Simulation summary

With DFT-r2SCAN, we obtain for AgCr₂As₂S₄ (R3̄m) a calculated band gap of 0.0 eV.
Calculations on SiO2 (I-42d) with DFT-r2SCAN yield a volume of 15 Å³/atom. Measurements on SiO2 (P3121) find a volume of 12.58 Å³/atom (diffraction).
With DFT-HSE06, we obtain for calcium magnesium oxide (CaMgO₂) (Pmmn) a calculated band gap of 6.0 eV.
Calculations on CsTa₄Ru₇Ge₂As₄ (I4̄m2) with r2SCAN+rVV10 yield a shear modulus of 58 GPa and a Young's modulus of 146 GPa.
With r2SCAN+U, we obtain for FeGa3O6 (P21/m) an energy of formation of -2.0 eV/atom.
With DFT-r2SCAN, we obtain for Sc₂ZrN (Immm) an energy of formation of -1.0 eV/atom.
With DFT-r2SCAN, we obtain for Rb4PbO4 (P-1) an energy of formation of -1.4 eV/atom.
Calculations on Ag₃Mg₂TaO₆ (P6₃/mcm) with DFT-r2SCAN yield a shear modulus of 40 GPa and a Young's modulus of 109 GPa.
Calculations on the (100) facet of molybdenum trioxide (MoO₃) (P2₁3) (on: anion) with DFT-r2SCAN yield an adsorption energy of H on an anion of -0.57 eV.
With DFT-r2SCAN, we obtain for the (310) surface of InGa2N3 (Cmc21) a surface energy of 1.7 J/m2.
Calculations on MgHg₂Se₃ (Imm2) with DFT-HSE06 yield a calculated band gap of 1.0 eV.
Calculations on CaTi2O4-type iron chromite with r2SCAN+U yield a calculated least direct gap of 2.18 eV. Experiment gives FeCr2O4 (Fddd) a band gap of 2.5 eV (single crystal, 10 K, optical conductivity onset from reflectivity).
Calculations on GeAs2O7 (P21) with DFT-HSE06 yield a calculated least direct gap of 4.69 eV and a calculated band gap with spin-orbit coupling of 4.69 eV.
With DFT-r2SCAN, we obtain for CsNi₂₀N₄ (Cmmm) an energy of formation of 0.0 eV/atom.
With DFT-r2SCAN, we obtain for Ti₇V₂Sn₂C₈ (R3̄m) a density of 5.77 g/cm³, an energy above competing phases of 59 meV/atom, a cohesive energy of 6.54 eV/atom and a states at Fermi level of 0.30 per eV per atom.
With r2SCAN+U+rVV10, we obtain for TaVO₅ (P2₁/c) a calculated least direct gap of 2.81 eV.
Calculations on YAlS₃ (Pnma) with DFT-r2SCAN yield a net moment of 0.0 μB/atom.
With DFT-HSE06, we obtain for Na₂SrBi₃ReO₁₃ (P3̄) a calculated least direct gap of 2.78 eV and a calculated band gap with spin-orbit coupling of 2.72 eV.
Calculations on Na₂CrGe₈Te₁₁ (P1) with DFT-r2SCAN yield an energy of formation of -0.2 eV/atom.
With G0W0@r2SCAN, we obtain for Ga₃Al₂O₆(AsO₄) (C2/m) a calculated band gap by G0W0 of 6.13 eV.
With DFT-HSE06, we obtain for InAlI3 (P21/c) a calculated least direct gap of 3.17 eV and a calculated band gap with spin-orbit coupling of 3.04 eV.
With DFT-r2SCAN, we obtain for the (112̄) facet of aluminum titanate (Al₂TiO₅) (C2/c) a surface energy of 1.2 J/m2.
With DFT-r2SCAN, we obtain for Ta₂CSe (P3̄m1) a density of 11.51 g/cm³, a cohesive energy of 7.22 eV/atom and a states at Fermi level of 0.227 per eV per atom.
Calculations on the (001) surface of Sc3SiSb (P4/nmm) with DFT-r2SCAN yield a surface energy of 0.5 J/m2.
With DFT-r2SCAN, we obtain for the (010) surface of Be6PbGe5P12 (P1) a surface energy of 1.0 J/m2.
Calculations on YSc7V7O28(NO4) (Fmm2) with DFT-HSE06 yield a net moment of 0.0 μB/atom.
Calculations on cesium nitrite (CsNO₂) (P3₁21) with DFT-r2SCAN yield a density of 3.61 g/cm³ and a cohesive energy of 3.76 eV/atom. When CsNO2 (cubic, Pm-3m) is measured, the density is 3.5 g/cm³.
With DFT-r2SCAN, we obtain for CaNb2O6 (P21/c) a shear modulus of 66 GPa and a Young's modulus of 169 GPa.
Calculations on the (061) surface of Pd3Pb3Bi4 (Cmcm) with DFT-r2SCAN yield a surface energy of 0.5 J/m2.
Calculations on the (001) facet of copper tantalum telluride (Cu₃TaTe₄) (Fmm2) with r2SCAN+rVV10 (remark: may be polar) yield a surface energy of 0.4 J/m2.
Calculations on double perovskite Ba₂MgMoO₆ with r2SCAN+U yield a shear modulus of 82 GPa and a Young's modulus of 204 GPa.
Calculations on MgScInSe₄ (Imma) with DD-r2SCANH with spin-orbit coupling yield an excess of the least direct gap over the band gap by DD-r2SCANH of 0.00 eV.